Computed values

compound; space group; system; method; remark; result; lab value
γ-CuBr; F-43m; -; optB86b-vdW; without LO-TO splitting; highest optical phonon frequency at Γ 132 cm^-1; highest zone-centre phonon 138 cm⁻¹ (single crystal, 80 K, Raman)
FeNiB8; C2/m; -; revPBE; -; net magnetic moment μ 0.08 μB per atom; -
YScSi2O7; C2/m; ordered, space group C2, 67% unlike pairs; SevenNet-0 (machine-learned potential); -; average volume per atom 12.6 Å3/atom; -
CuFe5Pt2; Cmmm; -; DFT-PBE; -; net magnetic moment μ 1.83 μB per atom; -
LiBiO3; R3c; at 12 gigapascals; DFT (LDA); -; theoretical E_gap 0.88 eV; LiBiO3 (Pccn) at ambient pressure: optical gap 1.63 eV (diffuse reflectance)
HgCuAl2O4; P-6m2; -; HSE06+D3(BJ)-ATM; -; maximum atom-resolved spin moment 0.319 μ_B; -
HFeSe2; Pnnm; -; PET-OMat-S (machine-learned potential); -; ΔHf -0.12 eV/atom; -
ordered Hf0.5Zr0.5O2; P-4m2; under biaxial strain of -1% in the (001) plane; DFT-PBEsol; -; "unit cell dimension a 3.534 Å; c-axis length 5.177 Å; theoretical density 8.572 g/cm3; mean nearest-neighbour (NN) spacing 2.057 Å; min. Hf–1NN distance 2.052 Å; d_max from Hf to its first coordination shell 2.052 Å"; -